Simulation summary

| crystal | symmetry | system | method | remark | volume [Å³/atom] | expt. |
|---|---|---|---|---|---|---|
| TiAlPbLaO₆ | #216 | - | SCAN | - | 11.4 | - |
| Rb3Na2Br5 | I4/mmm | - | DFT-PBE | - | 37.7 | - |
| MoReTe₄ | #187 | - | rev-vdW-DF2 | - | 25.6 | - |
| Os₂RbO₆ | #227 | - | r²SCAN+rVV10 | - | 14.4 | volume 14.34 Å³/atom (2 K, diffraction) |
| ordered MgS₀.₈Se₀.₂ | #119 | - | DFT-PBEsol | - | 23.2 | - |
| TaNb2N3 | C2/m | at 10 GPa | PET-OMat-S (machine-learned potential) | - | 10.7 | - |
| SnH₂ | #225 | - | PET-MAD-S 1.6 (machine-learned potential) | - | 12.7 | - |
| Nb₂SrLi₂O₇ | #63 | -0.5% [010] uniaxial strain | PET-MAD-S 1.6 (machine-learned potential) | - | 11.7 | unstrained Nb2SrLi2O7 (Cmcm): volume 11.74 Å³/atom (diffraction) |
| ordered Na₀.₅Li₀.₅CuSe | #99 | -3% [001] uniaxial strain | DFT-PBEsol | - | 17.1 | - |
| δ2-MoN | - | - | DFT-PBE | - | 10.0 | MoN (P63mc): volume 10.01 Å³/atom (diffraction) |
| Hf₂SnPbO₆ | #123 | at a pressure of 9 GPa | PET-OMAD-S (machine-learned potential) | - | 13.2 | - |
| Pd₃Li₂SeO₈ | #166 | - | SevenNet-l3i5 (machine-learned potential) | - | 12.1 | - |
| VLaN₂ | #123 | - | PET-OMat-S (machine-learned potential) | not the ground state | 14.2 | - |
| zinc-blende Sn₀.₅Ge₀.₅ | - | - | DFT-PBEsol | - | 28.8 | - |
| ordered PtNiGe₀.₅Si₁.₅ | #6 | (100) biaxial strain, ε = -1% | MACE-MPA-0 (machine-learned potential) | - | 14.0 | - |
| Li₂O | #225 | at a pressure of 16 GPa | PET-MAD-S 1.6 (machine-learned potential) | - | 6.9 | Li2O (Fm-3m) at ambient pressure: volume 8.23 Å³/atom (diffraction) |
| delafossite CuTaN2 | R-3m | - | DFT-r2SCAN | - | 12.4 | volume 12.38 Å³/atom (293 K, diffraction) |
| LiF | - | - | DFT (LDA) | - | 7.5 | volume 8.17 Å³/atom (diffraction) |
| ordered In₀.₂₅Ga₀.₆₂₅Al₀.₁₂₅N | #8 | (100) biaxial strain, ε = +3% | DFT-PBEsol | - | 12.7 | - |
| Pb₂V₂O₆F | #1 | - | PBE+U | - | 13.9 | - |
| ScCd3MnO6 | R-3c | - | PBE+U | - | 12.5 | - |
| ordered Zr₀.₂₅Ti₀.₇₅O₂ | #115 | at a pressure of 16 GPa | rigid-ion Morse (force field) | - | 11.3 | - |
| ordered NaTa₀.₅Nb₀.₅O₃ | #146 | - | DFT-PBE | - | 12.3 | - |
| Co₃PtGe₂Si₂ | #6 | - | PET-OMat-S (machine-learned potential) | - | 13.4 | - |